Relaxed structures from a DFT study of interstitial K in MoTe2 (P63/mmc)

They can include metastable forms and reference structures, such as a clean host or a free molecule. Learned potentials proposed many of the starting structures, and made any amorphous part.

A periodic cell (KMo18Te36, charge +1), relaxed in r2SCAN+rVV10:
55
Lattice="10.6266 0 0 5.3133 9.2029 0 0 0 14.1809" pbc="T T T"
K 1.801 3.048 0.01
Te 5.341 1.005 1.852
Te 8.885 1.004 1.856
Te 7.117 4.092 1.884
Te 5.361 7.135 1.882
Te 8.872 7.135 1.875
Te 12.43 7.136 1.855
Te 1.795 0.87 1.999
Te 3.692 4.143 1.993
Te 10.536 4.137 1.997
Mo 3.585 2.016 3.679
Mo 7.107 2.026 3.658
Mo 10.627 2.011 3.688
Mo 5.394 5.128 3.732
Mo 8.828 5.136 3.732
Mo 12.425 5.107 3.681
Mo 7.118 8.091 3.732
Mo 10.648 8.155 3.657
Mo 14.196 8.154 3.659
Te 1.801 0.997 5.473
Te 5.349 0.997 5.452
Te 8.866 0.993 5.456
Te 7.115 4.046 5.51
Te 3.58 4.076 5.473
Te 10.648 4.078 5.475
Te 12.426 7.146 5.453
Te 5.319 7.156 5.516
Te 8.912 7.158 5.518
Te 3.584 2.022 8.727
Te 7.116 2.049 8.687
Te 10.654 2.019 8.727
Te 5.368 5.103 8.744
Te 8.885 5.1 8.746
Te 12.434 5.101 8.727
Te 10.637 8.147 8.685
Te 14.225 8.143 8.689
Te 7.124 8.153 8.745
Mo 1.809 0.987 10.519
Mo 5.405 0.966 10.471
Mo 8.834 0.97 10.468
Mo 3.605 4.089 10.514
Mo 7.128 4.069 10.54
Mo 10.649 4.082 10.517
Mo 5.355 7.147 10.54
Mo 8.899 7.146 10.543
Mo 12.427 7.207 10.471
Te 3.694 1.965 12.204
Te 10.538 1.956 12.201
Te 12.434 5.225 12.204
Te 7.116 2.006 12.318
Te 5.352 5.094 12.343
Te 8.893 5.091 12.345
Te 7.121 8.163 12.347
Te 10.675 8.169 12.328
Te 14.189 8.164 12.317

A periodic cell (KMo18Te36, charge -1), relaxed in r2SCAN+rVV10:
55
Lattice="10.6266 0 0 5.3133 9.2029 0 0 0 14.1809" pbc="T T T"
Te 5.379 6.94 1.507
Te 10.634 4.19 1.613
Te 8.963 7.132 1.58
Te 12.29 7.134 1.591
Te 5.302 1.023 1.726
Te 8.757 1.107 1.731
Te 1.828 1.077 1.756
Te 3.53 4.133 1.768
Te 7.137 4.131 1.763
Mo 3.585 2.074 3.526
Mo 7.018 2.081 3.526
Mo 10.594 2.415 3.531
Mo 5.336 5.124 3.528
Mo 8.981 5.215 3.528
Mo 12.298 5.198 3.53
Mo 7.435 7.947 3.523
Mo 13.78 7.985 3.533
Mo 10.605 8.11 3.527
K 5.252 8.906 3.53
Te 5.304 1.023 5.324
Te 1.829 1.078 5.298
Te 8.754 1.107 5.326
Te 3.531 4.131 5.288
Te 7.137 4.13 5.292
Te 10.634 4.193 5.445
Te 8.956 7.132 5.473
Te 12.284 7.135 5.468
Te 5.363 6.936 5.552
Te 3.54 2.051 8.816
Te 7.083 2.052 8.823
Te 10.626 2.052 8.823
Te 5.313 5.096 8.825
Te 8.851 5.119 8.829
Te 12.401 5.119 8.833
Te 7.082 8.188 8.829
Te 10.625 8.197 8.839
Te 14.175 8.187 8.826
Mo 1.774 1.039 10.621
Mo 5.313 1.044 10.622
Mo 8.86 1.037 10.622
Mo 3.547 4.089 10.621
Mo 7.084 4.093 10.621
Mo 10.629 4.098 10.62
Mo 5.318 7.146 10.619
Mo 8.859 7.169 10.621
Mo 12.404 7.172 10.62
Te 3.54 2.052 12.425
Te 7.084 2.053 12.42
Te 10.627 2.052 12.418
Te 5.312 5.1 12.413
Te 8.854 5.118 12.411
Te 12.399 5.12 12.408
Te 7.081 8.187 12.412
Te 10.629 8.194 12.405
Te 14.176 8.184 12.413

A periodic cell (KMo18Te36, atomic moments summing to 0.9 μB), relaxed in r2SCAN+rVV10 with forces of up to 0.11 eV/Å left:
55
Lattice="10.6266 0 0 5.3133 9.2029 0 0 0 14.1809" pbc="T T T"
Te 10.631 4.199 1.612
Te 5.333 6.968 1.6
Te 8.956 7.115 1.605
Te 12.306 7.121 1.602
Te 5.312 1.012 1.74
Te 1.87 1.094 1.718
Te 8.729 1.115 1.699
Te 3.532 4.118 1.749
Te 7.114 4.125 1.732
Mo 3.586 2.08 3.527
Mo 7.027 2.107 3.527
Mo 10.613 2.415 3.528
Mo 5.33 5.077 3.53
Mo 8.938 5.165 3.529
Mo 12.325 5.169 3.53
Mo 7.425 7.979 3.525
Mo 13.805 8.013 3.529
Mo 10.622 8.089 3.528
K 5.278 9.04 3.528
Te 5.313 1.01 5.315
Te 1.872 1.092 5.336
Te 3.532 4.114 5.31
Te 7.114 4.122 5.326
Te 8.731 1.115 5.355
Te 10.631 4.197 5.446
Te 5.329 6.968 5.46
Te 8.953 7.115 5.451
Te 12.304 7.121 5.457
Te 3.542 2.049 8.821
Te 7.081 2.049 8.824
Te 10.626 2.047 8.825
Te 5.313 5.105 8.827
Te 8.852 5.115 8.832
Te 12.4 5.115 8.833
Te 7.082 8.184 8.827
Te 10.625 8.19 8.837
Te 14.172 8.185 8.826
Mo 1.775 1.032 10.62
Mo 5.314 1.038 10.62
Mo 8.857 1.031 10.621
Mo 3.548 4.09 10.62
Mo 7.085 4.091 10.62
Mo 10.629 4.094 10.62
Mo 5.317 7.156 10.619
Mo 8.856 7.166 10.621
Mo 12.405 7.167 10.62
Te 3.542 2.049 12.418
Te 7.081 2.049 12.416
Te 10.626 2.047 12.415
Te 5.313 5.104 12.412
Te 8.852 5.114 12.408
Te 12.4 5.114 12.407
Te 7.081 8.184 12.414
Te 10.627 8.189 12.405
Te 14.173 8.182 12.414

A periodic cell (KMo18Te36, atomic moments summing to 3 μB), relaxed in r2SCAN+rVV10:
55
Lattice="10.6266 0 0 5.3133 9.2029 0 0 0 14.1809" pbc="T T T"
Te 10.62 4.214 1.594
Te 8.952 7.097 1.585
Te 12.314 7.113 1.561
Te 1.888 1.1 1.678
Te 8.732 1.12 1.66
Te 7.103 4.107 1.718
Te 5.328 7 1.655
Te 5.317 0.997 1.762
Te 3.518 4.116 1.758
Mo 3.577 2.074 3.529
Mo 7.042 2.105 3.525
Mo 10.632 2.48 3.531
Mo 5.338 5.047 3.529
Mo 8.902 5.148 3.529
Mo 12.307 5.193 3.53
Mo 7.468 7.97 3.526
Mo 13.771 7.953 3.527
Mo 10.644 8.056 3.527
K 15.91 9.173 3.533
Te 5.319 0.995 5.292
Te 3.518 4.115 5.301
Te 7.103 4.103 5.335
Te 1.891 1.1 5.382
Te 8.727 1.12 5.395
Te 5.331 6.997 5.407
Te 10.62 4.216 5.466
Te 8.951 7.098 5.47
Te 12.316 7.113 5.496
Te 3.546 2.047 8.821
Te 7.079 2.046 8.823
Te 10.627 2.044 8.826
Te 5.312 5.107 8.824
Te 8.849 5.11 8.836
Te 12.4 5.111 8.835
Te 7.083 8.183 8.826
Te 10.625 8.184 8.836
Te 14.172 8.185 8.828
Mo 1.779 1.03 10.619
Mo 5.315 1.033 10.62
Mo 8.855 1.032 10.621
Mo 3.55 4.089 10.619
Mo 7.079 4.088 10.62
Mo 10.629 4.09 10.62
Mo 5.319 7.156 10.618
Mo 8.854 7.163 10.621
Mo 12.405 7.163 10.62
Te 3.545 2.047 12.418
Te 7.079 2.047 12.417
Te 10.627 2.043 12.414
Te 5.311 5.107 12.415
Te 8.849 5.109 12.405
Te 12.401 5.11 12.405
Te 7.082 8.182 12.413
Te 10.626 8.184 12.406
Te 14.174 8.182 12.412

A periodic cell (KMo38Te76, charge +1), relaxed in r2SCAN+rVV10:
115
Lattice="-12.3977 -9.2029 0 -14.1688 6.1353 0 -7.0844 0 -14.1809" pbc="T T T"
Te -26.59 -5.098 -12.395
Te -23.047 -5.085 -12.373
Te -17.71 -2.056 -12.369
Te -28.354 -2.032 -12.362
Te -24.813 -2.028 -12.371
Te -21.275 -2.03 -12.364
Te -14.143 -2.031 -12.372
Te -10.613 -2.032 -12.371
Te -26.547 1.04 -12.36
Te -23.028 1.026 -12.388
Te -19.484 1.01 -12.377
Te -15.937 1.009 -12.4
Te -12.383 1.042 -12.397
Te -8.839 1.039 -12.369
Te -21.253 4.073 -12.367
Te -17.719 4.07 -12.374
Te -17.709 -8.315 -12.199
Te -19.602 -5.033 -12.204
Te -15.817 -5.037 -12.202
Mo -28.356 -4.091 -10.577
Mo -24.821 -4.089 -10.585
Mo -26.578 -1.011 -10.565
Mo -23.03 -1.003 -10.574
Mo -19.482 -1.032 -10.572
Mo -15.931 -1.025 -10.582
Mo -12.392 -0.992 -10.585
Mo -8.842 -1.01 -10.571
Mo -24.778 2.048 -10.572
Mo -21.266 2.037 -10.579
Mo -17.696 2.032 -10.59
Mo -14.171 2.05 -10.608
Mo -10.624 2.066 -10.584
Mo -19.508 -7.164 -10.52
Mo -15.913 -7.167 -10.515
Mo -17.707 -4.053 -10.52
Mo -21.345 -4.032 -10.507
Mo -14.076 -4.029 -10.504
Mo -19.484 5.007 -10.508
Te -23.085 -5.111 -8.755
Te -28.323 -2.062 -8.752
Te -24.803 -2.045 -8.787
Te -17.702 -2.013 -8.759
Te -14.145 -1.981 -8.753
Te -10.626 -2.026 -8.792
Te -23.022 1.027 -8.771
Te -19.476 1.023 -8.796
Te -15.925 1.024 -8.799
Te -8.881 1.027 -8.761
Te -12.401 1.051 -8.799
Te -17.683 4.04 -8.751
Te -14.185 4.082 -8.799
Te -17.714 -8.219 -8.744
Te -19.513 -5.086 -8.744
Te -15.905 -5.085 -8.741
Te -12.345 -5.113 -8.741
Te -21.27 -1.993 -8.745
Te -21.286 4.051 -8.747
Te -19.481 -7.164 -5.405
Te -15.99 -7.158 -5.438
Te -12.43 -7.186 -5.44
Te -24.802 -4.123 -5.42
Te -21.234 -4.143 -5.434
Te -17.701 -4.092 -5.391
Te -14.18 -4.074 -5.427
Te -10.619 -4.052 -5.439
Te -22.989 -1.05 -5.436
Te -19.419 -1.022 -5.427
Te -15.922 -1.014 -5.381
Te -12.423 -0.972 -5.428
Te -8.818 -0.983 -5.431
Te -5.31 -1.04 -5.387
Te -21.222 2.043 -5.421
Te -17.702 2.019 -5.381
Te -14.18 2.046 -5.38
Te -10.63 2.045 -5.381
Te -15.96 5.05 -5.426
Mo -14.259 -8.24 -3.675
Mo -12.42 -5.102 -3.666
Mo -8.824 -5.105 -3.662
Mo -24.795 -2.082 -3.66
Mo -21.157 -2.103 -3.673
Mo -10.621 -1.94 -3.672
Mo -23.021 -5.103 -3.605
Mo -19.474 -5.133 -3.603
Mo -15.926 -5.125 -3.613
Mo -7.093 -2.057 -3.607
Mo -17.685 -2.046 -3.594
Mo -14.148 -2.045 -3.603
Mo -19.481 1.003 -3.597
Mo -15.934 1.019 -3.572
Mo -12.41 1.036 -3.589
Mo -8.839 1.03 -3.598
Mo -5.327 1.022 -3.605
Mo -17.713 4.06 -3.593
Mo -14.174 4.094 -3.596
Te -12.518 -7.231 -1.979
Te -10.623 -3.956 -1.982
Te -22.901 -1.1 -1.977
Te -15.956 -7.175 -1.818
Te -24.793 -4.077 -1.808
Te -21.229 -4.103 -1.813
Te -17.693 -4.105 -1.806
Te -14.149 -4.103 -1.817
Te -7.096 -4.106 -1.81
Te -19.458 -1.048 -1.806
Te -15.915 -1.037 -1.787
Te -12.385 -1.002 -1.807
Te -8.852 -1.006 -1.811
Te -5.323 -1.034 -1.807
Te -17.722 2.026 -1.781
Te -7.078 2.041 -1.789
Te -14.168 2.06 -1.779
Te -10.621 2.058 -1.802
Te -15.963 5.099 -1.807
K -10.624 -6.136 0

A periodic cell (KMo18Te36, charge +1), relaxed in HSE06:
55
Lattice="10.6266 0 0 5.3133 9.2029 0 0 0 14.1809" pbc="T T T"
K 1.803 3.047 0.01
Te 5.342 1.005 1.924
Te 8.879 1.002 1.926
Te 8.868 7.132 1.946
Te 12.425 7.14 1.925
Te 1.797 0.885 2.05
Te 3.681 4.136 2.047
Te 7.117 4.094 1.956
Te 10.55 4.129 2.047
Te 5.362 7.134 1.954
Mo 3.585 2.016 3.72
Mo 7.105 2.025 3.702
Mo 10.626 2.009 3.725
Mo 12.424 5.109 3.719
Mo 10.646 8.156 3.699
Mo 14.194 8.154 3.701
Mo 5.389 5.123 3.766
Mo 8.836 5.129 3.764
Mo 7.118 8.1 3.766
Te 1.801 0.999 5.487
Te 5.347 0.999 5.472
Te 8.867 0.994 5.475
Te 7.117 4.049 5.52
Te 3.579 4.077 5.487
Te 10.651 4.075 5.487
Te 12.424 7.146 5.471
Te 5.323 7.154 5.521
Te 8.909 7.153 5.526
Te 3.583 2.022 8.713
Te 7.117 2.049 8.68
Te 10.654 2.021 8.714
Te 5.367 5.104 8.726
Te 8.886 5.099 8.729
Te 12.432 5.098 8.712
Te 10.637 8.147 8.674
Te 14.224 8.146 8.678
Te 7.122 8.155 8.729
Mo 5.398 0.969 10.435
Mo 8.844 0.975 10.434
Mo 12.428 7.199 10.434
Mo 1.81 0.989 10.481
Mo 3.607 4.088 10.474
Mo 7.128 4.072 10.499
Mo 10.649 4.082 10.481
Mo 5.353 7.147 10.499
Mo 8.899 7.145 10.501
Te 3.684 1.968 12.152
Te 7.117 2.004 12.245
Te 10.553 1.961 12.154
Te 12.438 5.213 12.152
Te 14.184 8.167 12.246
Te 5.354 5.095 12.274
Te 8.892 5.093 12.276
Te 7.12 8.161 12.276
Te 10.678 8.168 12.253

A periodic cell (KMo18Te36, net moment 1 μB), relaxed in HSE06:
55
Lattice="10.6266 0 0 5.3133 9.2029 0 0 0 14.1809" pbc="T T T"
Te 5.343 1.008 1.919
Te 8.884 1.006 1.921
Te 7.119 4.091 1.947
Te 5.361 7.137 1.946
Te 8.873 7.135 1.94
Te 12.427 7.143 1.924
Te 3.664 4.125 2.03
Te 10.554 4.13 2.045
Te 1.799 0.885 2.055
Mo 3.587 2.016 3.719
Mo 7.108 2.025 3.697
Mo 10.629 2.013 3.725
Mo 12.425 5.107 3.717
Mo 10.646 8.162 3.696
Mo 14.198 8.159 3.697
Mo 5.383 5.118 3.75
Mo 8.837 5.133 3.76
Mo 7.121 8.098 3.763
Te 1.8 1 5.492
Te 5.352 1.002 5.476
Te 8.869 0.997 5.476
Te 3.58 4.075 5.484
Te 7.113 4.051 5.514
Te 10.65 4.077 5.489
Te 5.326 7.147 5.514
Te 12.425 7.149 5.465
Te 8.912 7.155 5.528
Te 14.226 8.095 8.622
Te 3.583 2.019 8.724
Te 7.137 2.059 8.708
Te 5.354 5.116 8.724
Te 8.884 5.109 8.745
Te 12.467 5.112 8.694
Te 10.653 8.14 8.689
Te 7.111 8.157 8.739
Te 10.615 2.032 8.762
Mo 8.816 0.821 10.434
Mo 5.402 0.961 10.435
Mo 12.469 7.189 10.444
Mo 1.811 0.979 10.485
Mo 3.609 4.098 10.483
Mo 7.09 4.125 10.508
Mo 10.715 4.167 10.484
Mo 5.323 7.153 10.505
Mo 8.898 7.159 10.505
Te 3.691 1.964 12.149
Te 10.5 1.982 12.091
Te 7.13 2.009 12.228
Te 12.475 5.232 12.192
Te 10.688 8.167 12.249
Te 5.341 5.111 12.292
Te 8.895 5.108 12.275
Te 14.191 8.129 12.314
Te 7.11 8.168 12.277
K 1.757 3 14.15

A periodic cell (KMo18Te36, charge -1), relaxed in HSE06 with forces of up to 0.13 eV/Å left:
55
Lattice="10.6266 0 0 5.3133 9.2029 0 0 0 14.1809" pbc="T T T"
Te 5.382 6.92 1.539
Te 10.633 4.21 1.635
Te 8.972 7.126 1.603
Te 12.283 7.132 1.613
Te 5.301 1.02 1.754
Te 1.832 1.079 1.794
Te 8.745 1.109 1.766
Te 3.527 4.133 1.793
Te 7.141 4.132 1.787
Mo 3.591 2.078 3.527
Mo 7.008 2.09 3.528
Mo 10.588 2.428 3.53
Mo 5.334 5.105 3.529
Mo 8.975 5.216 3.528
Mo 12.306 5.203 3.53
Mo 7.434 7.945 3.523
Mo 13.79 7.987 3.533
Mo 10.608 8.104 3.527
K 5.252 8.901 3.529
Te 5.301 1.018 5.299
Te 1.831 1.08 5.261
Te 8.745 1.11 5.292
Te 3.527 4.13 5.265
Te 7.142 4.132 5.27
Te 10.633 4.213 5.423
Te 8.966 7.127 5.45
Te 12.277 7.133 5.446
Te 5.365 6.918 5.521
Te 3.54 2.051 8.841
Te 7.084 2.052 8.846
Te 10.626 2.053 8.847
Te 5.313 5.099 8.847
Te 8.852 5.12 8.849
Te 14.175 8.186 8.848
Te 12.4 5.119 8.851
Te 7.083 8.186 8.85
Te 10.626 8.196 8.856
Mo 1.775 1.037 10.621
Mo 5.314 1.044 10.621
Mo 8.861 1.035 10.622
Mo 3.546 4.091 10.621
Mo 7.087 4.094 10.621
Mo 10.629 4.1 10.619
Mo 5.319 7.149 10.619
Mo 8.861 7.169 10.621
Mo 12.405 7.172 10.618
Te 3.539 2.052 12.401
Te 7.084 2.053 12.398
Te 10.627 2.054 12.394
Te 5.312 5.1 12.392
Te 8.854 5.119 12.391
Te 12.399 5.121 12.387
Te 7.082 8.185 12.389
Te 10.63 8.194 12.384
Te 14.176 8.183 12.39

A periodic cell (KMo18Te36, charge -1), relaxed in HSE06:
55
Lattice="10.6266 0 0 5.3133 9.2029 0 0 0 14.1809" pbc="T T T"
Te 10.632 4.218 1.602
Te 8.951 7.133 1.581
Te 12.292 7.1 1.606
Te 5.283 0.978 1.738
Te 1.881 1.118 1.723
Te 8.707 1.115 1.713
Te 5.32 6.976 1.673
Te 3.535 4.112 1.784
Te 7.17 4.108 1.809
Mo 6.936 2.031 3.528
Mo 3.601 2.073 3.53
Mo 10.626 2.495 3.53
Mo 5.338 5.059 3.531
Mo 12.315 5.156 3.531
Mo 9.012 5.258 3.529
Mo 13.784 7.935 3.53
Mo 7.456 7.957 3.528
Mo 10.6 8.08 3.529
K 15.906 9.155 3.525
Te 7.172 4.105 5.249
Te 5.286 0.977 5.32
Te 1.879 1.115 5.335
Te 8.709 1.112 5.341
Te 3.536 4.111 5.278
Te 5.328 6.979 5.387
Te 10.631 4.218 5.458
Te 8.951 7.134 5.476
Te 12.292 7.1 5.454
Te 3.544 2.047 8.842
Te 7.08 2.049 8.842
Te 10.625 2.045 8.848
Te 5.314 5.106 8.843
Te 7.081 8.183 8.847
Te 14.171 8.183 8.847
Te 8.85 5.112 8.852
Te 12.402 5.111 8.851
Te 10.627 8.185 8.856
Mo 1.777 1.03 10.62
Mo 5.316 1.035 10.62
Mo 8.854 1.03 10.62
Mo 3.55 4.089 10.619
Mo 7.083 4.09 10.62
Mo 10.63 4.094 10.619
Mo 5.317 7.155 10.618
Mo 8.855 7.163 10.619
Mo 12.406 7.162 10.619
Te 3.544 2.047 12.397
Te 7.081 2.049 12.397
Te 10.625 2.045 12.392
Te 5.314 5.107 12.395
Te 8.851 5.112 12.386
Te 12.403 5.111 12.386
Te 7.081 8.182 12.391
Te 10.629 8.184 12.384
Te 14.172 8.181 12.391

A periodic cell (KMo18Te36, net moment 3 μB), relaxed in HSE06:
55
Lattice="10.6266 0 0 5.3133 9.2029 0 0 0 14.1809" pbc="T T T"
Te 10.617 4.227 1.61
Te 8.961 7.088 1.601
Te 12.302 7.104 1.58
Te 1.903 1.107 1.717
Te 8.718 1.13 1.701
Te 7.105 4.11 1.74
Te 5.33 6.987 1.695
Te 5.32 0.987 1.786
Te 3.515 4.122 1.78
Mo 3.598 2.087 3.528
Mo 7.02 2.117 3.527
Mo 10.633 2.489 3.531
Mo 5.336 5.026 3.53
Mo 8.9 5.146 3.528
Mo 12.305 5.189 3.529
Mo 13.766 7.949 3.528
Mo 7.474 7.967 3.527
Mo 10.64 8.052 3.527
K 15.911 9.178 3.533
Te 5.321 0.987 5.269
Te 1.905 1.108 5.342
Te 3.515 4.12 5.279
Te 7.106 4.107 5.317
Te 8.715 1.13 5.355
Te 10.618 4.227 5.449
Te 5.332 6.984 5.368
Te 8.961 7.088 5.453
Te 12.303 7.104 5.476
Te 3.545 2.047 8.845
Te 7.079 2.046 8.846
Te 10.627 2.045 8.85
Te 5.312 5.107 8.846
Te 7.083 8.182 8.849
Te 8.85 5.11 8.855
Te 12.4 5.111 8.854
Te 10.626 8.184 8.855
Te 14.172 8.184 8.851
Mo 1.779 1.029 10.62
Mo 5.316 1.032 10.62
Mo 8.856 1.032 10.621
Mo 3.55 4.09 10.62
Mo 7.081 4.089 10.62
Mo 10.63 4.092 10.62
Mo 5.32 7.157 10.618
Mo 8.857 7.163 10.62
Mo 12.405 7.163 10.62
Te 3.545 2.047 12.395
Te 7.079 2.047 12.395
Te 10.627 2.044 12.391
Te 5.312 5.107 12.393
Te 8.85 5.109 12.384
Te 12.401 5.11 12.384
Te 7.083 8.182 12.39
Te 10.626 8.183 12.385
Te 14.173 8.181 12.388

A periodic cell (KMo18Te36, charge +1), relaxed in DD-RSH-CAM:
55
Lattice="10.6266 0 0 5.3133 9.2029 0 0 0 14.1809" pbc="T T T"
K 1.803 3.047 0.01
Te 5.342 1.005 1.917
Te 8.879 1.003 1.919
Te 7.117 4.094 1.948
Te 5.363 7.135 1.947
Te 8.869 7.132 1.936
Te 12.425 7.14 1.917
Te 1.797 0.881 2.047
Te 3.684 4.138 2.044
Te 10.547 4.131 2.045
Mo 3.586 2.015 3.718
Mo 7.105 2.025 3.699
Mo 10.625 2.008 3.724
Mo 12.424 5.11 3.717
Mo 10.645 8.156 3.696
Mo 14.194 8.153 3.698
Mo 5.392 5.125 3.765
Mo 8.834 5.132 3.763
Mo 7.12 8.096 3.765
Te 1.801 0.998 5.489
Te 5.347 0.999 5.474
Te 8.866 0.994 5.476
Te 7.117 4.048 5.523
Te 3.58 4.077 5.488
Te 10.65 4.076 5.488
Te 12.424 7.146 5.472
Te 5.323 7.155 5.524
Te 8.911 7.154 5.532
Te 3.584 2.021 8.712
Te 7.117 2.05 8.677
Te 10.653 2.021 8.713
Te 5.368 5.104 8.725
Te 8.886 5.099 8.727
Te 12.432 5.099 8.711
Te 10.635 8.146 8.668
Te 14.225 8.146 8.675
Te 7.122 8.155 8.728
Mo 5.401 0.966 10.436
Mo 8.841 0.973 10.435
Mo 12.428 7.203 10.435
Mo 1.81 0.987 10.483
Mo 3.608 4.089 10.476
Mo 7.129 4.072 10.502
Mo 10.648 4.083 10.483
Mo 5.353 7.148 10.502
Mo 8.9 7.146 10.504
Te 3.687 1.966 12.155
Te 10.55 1.959 12.156
Te 12.438 5.216 12.154
Te 7.117 2.003 12.253
Te 5.354 5.095 12.281
Te 8.891 5.092 12.284
Te 7.12 8.161 12.284
Te 10.678 8.167 12.263
Te 14.183 8.166 12.253

A periodic cell (KMo18Te36, net moment 1 μB), relaxed in DD-RSH-CAM with forces of up to 0.12 eV/Å left:
55
Lattice="10.6266 0 0 5.3133 9.2029 0 0 0 14.1809" pbc="T T T"
Te 5.342 1.008 1.905
Te 8.885 1.006 1.907
Te 7.118 4.091 1.935
Te 5.362 7.137 1.935
Te 8.872 7.135 1.927
Te 12.427 7.141 1.912
Te 1.799 0.887 2.043
Te 3.667 4.127 2.023
Te 10.554 4.129 2.032
Mo 3.588 2.017 3.713
Mo 7.107 2.025 3.688
Mo 10.628 2.013 3.717
Mo 5.383 5.117 3.745
Mo 12.424 5.104 3.71
Mo 10.645 8.162 3.688
Mo 14.198 8.16 3.689
Mo 8.838 5.129 3.752
Mo 7.12 8.101 3.756
Te 1.801 1.001 5.489
Te 5.351 1.002 5.473
Te 8.868 0.997 5.472
Te 3.58 4.076 5.484
Te 7.114 4.051 5.509
Te 10.65 4.077 5.487
Te 5.326 7.149 5.511
Te 12.424 7.149 5.461
Te 8.911 7.154 5.523
Te 14.226 8.101 8.626
Te 3.588 2.022 8.735
Te 7.132 2.053 8.709
Te 5.363 5.119 8.731
Te 8.88 5.11 8.746
Te 12.46 5.115 8.703
Te 10.648 8.135 8.683
Te 7.113 8.151 8.744
Te 10.618 2.026 8.764
Mo 8.81 0.826 10.441
Mo 5.41 0.945 10.441
Mo 12.46 7.202 10.448
Mo 1.811 0.968 10.493
Mo 3.616 4.114 10.489
Mo 7.092 4.116 10.518
Mo 10.703 4.166 10.49
Mo 5.323 7.157 10.514
Mo 8.903 7.159 10.514
Te 3.698 1.967 12.146
Te 10.501 1.975 12.105
Te 7.125 2.002 12.248
Te 12.466 5.239 12.189
Te 5.346 5.113 12.305
Te 8.893 5.108 12.292
Te 14.188 8.134 12.327
Te 7.112 8.163 12.292
Te 10.685 8.164 12.27
K 1.772 3.009 14.144

A periodic cell (KMo18Te36, charge -1), relaxed in DD-RSH-CAM with forces of up to 0.12 eV/Å left:
55
Lattice="10.6266 0 0 5.3133 9.2029 0 0 0 14.1809" pbc="T T T"
Te 5.383 6.918 1.524
Te 10.633 4.209 1.631
Te 8.97 7.127 1.597
Te 12.285 7.134 1.605
Te 5.301 1.018 1.748
Te 1.835 1.08 1.788
Te 8.743 1.111 1.759
Te 3.527 4.135 1.79
Te 7.141 4.133 1.783
Mo 3.592 2.078 3.527
Mo 7.006 2.089 3.528
Mo 10.589 2.425 3.53
Mo 5.335 5.111 3.529
Mo 8.974 5.216 3.528
Mo 12.304 5.206 3.53
Mo 7.437 7.944 3.523
Mo 13.786 7.985 3.533
Mo 10.609 8.102 3.527
K 5.252 8.897 3.529
Te 5.301 1.016 5.304
Te 1.835 1.08 5.267
Te 8.742 1.112 5.298
Te 3.527 4.132 5.268
Te 7.141 4.133 5.274
Te 10.633 4.212 5.427
Te 5.366 6.916 5.535
Te 8.965 7.128 5.456
Te 12.279 7.135 5.454
Te 3.54 2.051 8.836
Te 7.084 2.052 8.841
Te 10.626 2.052 8.843
Te 5.313 5.098 8.842
Te 8.852 5.119 8.845
Te 12.4 5.119 8.848
Te 7.082 8.186 8.847
Te 14.175 8.186 8.845
Te 10.625 8.197 8.853
Mo 1.775 1.038 10.621
Mo 5.314 1.045 10.621
Mo 8.861 1.036 10.622
Mo 3.547 4.091 10.621
Mo 7.086 4.094 10.621
Mo 10.629 4.1 10.619
Mo 5.319 7.148 10.618
Mo 8.861 7.169 10.62
Mo 12.406 7.172 10.618
Te 3.539 2.052 12.406
Te 7.084 2.053 12.402
Te 10.627 2.053 12.398
Te 5.312 5.1 12.397
Te 8.854 5.118 12.395
Te 12.398 5.12 12.391
Te 7.081 8.185 12.393
Te 10.63 8.194 12.388
Te 14.176 8.183 12.394

A periodic cell (KMo18Te36, charge -1), relaxed in DD-RSH-CAM with forces of up to 0.28 eV/Å left:
55
Lattice="10.6266 0 0 5.3133 9.2029 0 0 0 14.1809" pbc="T T T"
Te 10.622 4.233 1.617
Te 8.927 7.105 1.579
Te 12.302 7.086 1.581
Te 1.911 1.105 1.709
Te 8.708 1.119 1.668
Te 7.131 4.147 1.716
Te 5.298 6.988 1.701
Te 5.354 0.958 1.827
Te 3.535 4.106 1.767
Mo 3.597 2.093 3.53
Mo 7.065 2.197 3.527
Mo 10.597 2.499 3.532
Mo 5.346 5.024 3.531
Mo 8.922 5.192 3.528
Mo 12.329 5.162 3.531
Mo 7.433 7.953 3.527
Mo 10.594 7.965 3.529
Mo 13.757 7.957 3.529
K 15.904 9.199 3.528
Te 5.357 0.957 5.23
Te 1.911 1.103 5.349
Te 3.536 4.104 5.294
Te 7.134 4.145 5.341
Te 8.708 1.12 5.386
Te 10.621 4.235 5.444
Te 5.303 6.989 5.36
Te 8.926 7.105 5.477
Te 12.303 7.086 5.479
Te 3.547 2.044 8.838
Te 7.077 2.047 8.839
Te 10.628 2.044 8.843
Te 5.312 5.107 8.838
Te 12.402 5.109 8.848
Te 7.081 8.182 8.842
Te 10.626 8.184 8.849
Te 14.17 8.184 8.845
Te 8.85 5.11 8.851
Mo 1.78 1.028 10.62
Mo 5.317 1.032 10.62
Mo 8.854 1.034 10.62
Mo 3.552 4.088 10.619
Mo 7.08 4.088 10.62
Mo 10.631 4.091 10.62
Mo 5.318 7.155 10.618
Mo 8.856 7.164 10.619
Mo 12.403 7.161 10.619
Te 3.547 2.045 12.402
Te 7.079 2.047 12.402
Te 10.628 2.044 12.397
Te 5.312 5.108 12.4
Te 8.851 5.11 12.388
Te 12.403 5.109 12.389
Te 7.081 8.181 12.395
Te 10.627 8.182 12.39
Te 14.171 8.181 12.393
